[r²SCAN] Sn2GeSiO8 [Imm2]: E_form = -2.05 eV/atom
[r²SCAN] GaAl4Sb5 [R3m, no. 160], (11-20) face, 8.7-Å-thick slab: surface energy per unit area = 0.62 J/m^2
[PET-MAD-S 1.6+D3(BJ) (machine-learned potential)] HfSn3Zr4S16 [C2/m]: K0 = 35 GPa
[PBEsol] LaCuGa3 [I4mm, no. 107], silver replacing copper, 1 of 5 replaced: substitution energy = 0.28 eV
[PBEsol] ScGaN2 [P3m1, no. 156]: E_form = -1.12 eV/atom
[LDA] strontium magnesium tungstate (Sr2MgWO6) [I4/m, no. 87]: length of lattice vector a = 5.497 Å, c = 7.902 Å [measured: a = 5.588, c = 7.945 Å (295 K, powder diffraction)]
[PBE+D3] zinc-blende cadmium monoxide, (1 1 0) face, 7.3-Å-thick slab: electron affinity χ = 4.84 eV
[PBE] HfZrN [Pmn21] (remark: without LO-TO splitting): highest optical phonon frequency at Γ = 537 cm-1
[r2SCAN+D3(BJ)] Bi3SbSeTe5 [Cm, no. 8], nanosheet, 1-layer-thick film: electron effective mass m* = 0.12 m0
[PET-OMat-S+D3(BJ) (machine-learned potential)] BaPbTi2O6 [I4mm, no. 107]: volume = 13.0 Å^3/atom
[r2SCAN+rVV10] WMoSeTe3 [P21/m]: volume = 24.7 Å^3/atom
[vdW-DF-cx] zirconium(IV) oxide (ZrO2), slab model of the (001) surface, thickness t ≈ 14 Å: calculated energy band gap = 2.94 eV